## Rh (space group Fm-3m)
BLYP results
C33: 343 GPa
C44: 143 GPa
C66: 143 GPa
measured: C44 184.1 GPa (single crystal, 300 K)

## Cr (space group Im-3m)
RPBE results
C33: 367 GPa
C44: 93.6 GPa
C66: 93.6 GPa
measured: C44 99 GPa (bcc, 298 K)

## fcc Pb
r2SCAN results
C33: 51.5 GPa
C44: 17.2 GPa
C66: 17.2 GPa
measured: C44 14.98 GPa (fcc, single crystal, 296 K, adiabatic)

## Pd (space group Fm-3m)
optB86b-vdW results
C33: 219 GPa
C44: 73.1 GPa
C66: 73.1 GPa
measured: C44 71.7 GPa (at room temperature, on a single crystal)

## MgO
MS2 results
C33: 311 GPa
C44: 154 GPa
C66: 154 GPa
measured: C44 155 GPa (periclase, single crystal, 298 K, adiabatic)

## InSb
r2SCAN results
C33: 63.5 GPa
C44: 29.5 GPa
C66: 29.5 GPa
measured: C44 30.2 GPa (ZnS type, single crystal, adiabatic)

## cubic TaC
rev-vdW-DF2 results
C33: 753 GPa
C44: 178 GPa
C66: 178 GPa
measured: C44 153 GPa (B1, single crystal, ultrasonics)

## tetragonal zircon BiVO4 (space group No. 141)
HSE06 results
C33: 297 GPa
C44: 39.4 GPa
C66: 11.4 GPa

## CsCl-type CsBr (space group No. 221)
SCAN results
C33: 31.7 GPa
C44: 8.7 GPa
C66: 8.7 GPa
measured: C44 7.49 GPa

## CdTe
HSEsol results
C33: 56.8 GPa
C44: 21.8 GPa
C66: 21.8 GPa
measured: C44 20.4 GPa (cubic)

## NbFeSb (space group F-43m)
revPBE+D3 results
C33: 352 GPa
C44: 76.2 GPa
C66: 76.2 GPa

## monoclinic Cu2GeS3
OFR2 results
C33: 138 GPa
C44: 28.6 GPa
C66: 40.2 GPa

## wurtzite ZnS
r²SCAN+D4 results
C33: 155 GPa
C44: 29.6 GPa
C66: 34.5 GPa
measured: C33 140.8 GPa, C44 28.6 GPa, C66 32.4 GPa

## C49 ZrSi2
LDA results
C33: 306 GPa
C44: 119 GPa
C66: 121 GPa

## hcp Hf (space group P63/mmc)
HSE06+D3 results
C33: 226 GPa
C44: 78.3 GPa
C66: 73.6 GPa
measured: C33 203.5 GPa (hcp, single crystal, 73 K, contains 4.1 mass% Zr), C44 55.7 GPa (hexagonal, single crystal, 293 K), C66 52 GPa (single crystal, 298 K)

## NaCl-type KI
BLYP results
C33: 19.6 GPa
C44: 4.1 GPa
C66: 4.1 GPa
measured: C44 3.68 GPa (NaCl structure, single crystal, 4.2 K, adiabatic)

## LaPdBi (space group No. 216)
revTPSS results
C33: 141 GPa
C44: 30.6 GPa
C66: 30.6 GPa

## pyrite FeS2
r2SCAN results
C33: 407 GPa
C44: 121 GPa
C66: 121 GPa
measured: C44 105.2 GPa (pyrite, single crystal, 298 K)

## pyrite-type MnS2
vdW-DF-cx results
C33: 374 GPa
C44: 81.2 GPa
C66: 81.2 GPa

## cubic SrF2 (space group Fm-3m)
r²SCAN+D3 results
C33: 130 GPa
C44: 33.5 GPa
C66: 33.5 GPa
measured: C44 31.7 GPa (cubic, single crystal, 298 K)

## wolframite InTaO4 (space group No. 13)
vdW-DF2 results
C33: 265 GPa
C44: 72.0 GPa
C66: 56.6 GPa

## Ti3AlC2 MAX phase
revPBE results
C33: 286 GPa
C44: 115 GPa
C66: 136 GPa

## A15 Nb3Sn (space group No. 223)
vdW-DF3-opt2 results
C33: 230 GPa
C44: 28.4 GPa
C66: 28.4 GPa
measured: C44 39.6 GPa (A15, single crystal)

## RuO2 (space group No. 205)
r²SCANh results
C33: 468 GPa
C44: 186 GPa
C66: 186 GPa
measured: C44 144 GPa (Brillouin scattering)

## rock salt YbAs
revTPSS results
C33: 166 GPa
C44: 18.3 GPa
C66: 18.3 GPa
measured: C44 47 GPa (NaCl structure, single crystal, Brillouin scattering)

## NaSi3BO8 (space group No. 2)
PBE results
C33: 107 GPa
C44: 55.6 GPa
C66: 34.7 GPa

## clinopyroxene CaFeSi2O6
r2SCAN results
C33: 260 GPa
C44: 65.2 GPa
C66: 39.1 GPa

## half-Heusler TiNiSn (space group No. 216)
vdW-DF3-opt2 results
C33: 231 GPa
C44: 67.3 GPa
C66: 67.3 GPa

## dolomite CaMg(CO3)2 (space group No. 148)
PBE+D3 results
C33: 110 GPa
C44: 40.2 GPa
C66: 66.1 GPa
measured: C33 113 GPa (dolomite, 298 K), C44 39.1 GPa (Brillouin scattering)

## cubic SrTiO3 (space group Pm-3m)
RPBE results
C33: 285 GPa
C44: 106 GPa
C66: 106 GPa
measured: C44 121.5 GPa (cubic, single crystal, 298 K, adiabatic)

## Tl3AsSe3 (space group R3m)
rev-vdW-DF2 results
C33: 30.9 GPa
C44: 7.4 GPa
C66: 6.6 GPa
measured: C33 37.2 GPa (acoustic velocity), C44 8.15 GPa (acoustic velocity)

## MnV2O4 (space group No. 227)
vdW-DF-cx results
C33: 225 GPa
C44: 40.4 GPa
C66: 40.4 GPa